First-principles data

HgZnS2 (P3m1) (P3m1 order with 38% unlike pairs) was studied in Stillinger-Weber (force field), where its total energy with respect to the P3m1 configuration with 25% unlike-atom pairs equals -0.258 meV/atom. Within PBEsol, Mg₃Zr₂O₇ (I4/mmm) is found to have a directional harmonic mean hole mass ⟨1/mh*⟩⁻¹ of 1.877 m_e. hexagonal HgO (uniaxial strain ∥ [11̄00]: +0.75%) was studied in PBE+D3(BJ), where its strain energy Es equals 0.041 meV/atom and its applied uniaxial stress (σ > 0 for tension) equals 0.252 GPa. Within r2SCAN, TiVGa5 (Pmc21) (+2% biaxial strain in the (010) plane, other dimensions held) is found to have an electronic density of states near the Fermi level (within about 0.4 eV) of 0.453 states/eV per atom, a strain energy Es of 11.09 meV/atom and an average in-plane normal stress (+ tensile, − compressive) of 5.355 GPa. BaCaF₄ (P4/mmm) ((001) biaxial strain, ε = +3%) was studied in r2SCAN, where its cell parameter a equals 4.195 Å, its lattice parameter c equals 5.840 Å, its crystal density equals 4.094 g cm⁻³, its average distance from each atom to its closest neighbor equals 2.504 Å, its min. F–1NN distance equals 2.477 Å and its first-shell F bond distance (max.) equals 2.966 Å. Within PBEsol, hexagonal-diamond Ge (P63/mmc) (at 3 GPa) is found to have an atomic volume of 21.9 Å³ per atom. In the lab, Ge (Fd-3m) at ambient pressure shows a volume of 22.64 Å³/atom (298 K, diffraction). rock-salt BaS was studied in PBE, where its computed bandgap energy equals 2.17 eV. As measured, BaS (Fm-3m) has a band gap of 3.88 eV. Sc₂O₃ (R3̄c) was studied in PBEsol, where its lowest zone-center optical phonon frequency (negative if imaginary) equals 205.4 cm⁻¹. Ag₅CuSn₂ (Pmm2) (uniaxial strain ∥ [100]: +1.5%) was studied in SevenNet-l3i5 (machine-learned potential), where its strain energy Es equals 0.465 meV/atom and its applied uniaxial stress (σ > 0 for tension) equals 0.508 GPa. Within PBEsol, GaAl₂AsSb₂ (Imm2) (at 4.5 GPa) is found to have a lowest zone-center optical phonon frequency (negative if imaginary) of 51.08 cm⁻¹. Within PBE+D3(BJ)-ATM, alpha-cristobalite SiO2 (P41212) (at 3 GPa) (remark: without LO-TO splitting) is found to have a highest phonon wavenumber at q = 0 (without LO–TO splitting) of 1125 cm⁻¹. As measured, SiO2 (P41212) at ambient pressure has a highest zone-centre phonon of 1196 cm⁻¹ (powder, infrared spectroscopy). HfTiO₄ (P4̄2₁m) (uniaxial strain ∥ [100]: -1%) was studied in PET-OMAD-S (machine-learned potential), where its atomic volume equals 11.3 Å³ per atom.